Simulation summary

Formula  Space group  System  Theory  Volume [Å³ per atom]  experimental value
PbCdSe2  P3m1  -  rev-vdW-DF2  28.5  -
CuZr  Cm  -  PET-OMat-S (machine-learned potential)  17.5  -
rock salt SnTe  -  under 2 GPa  PET-OMat-S (machine-learned potential)  31.3  SnTe (Fm-3m) at ambient pressure: volume 31.11 Å³/atom (diffraction)
ordered Mg0.5Cd0.5S  R3m  (0001)-plane biaxial strain: +1%  PBEsol  23.9  -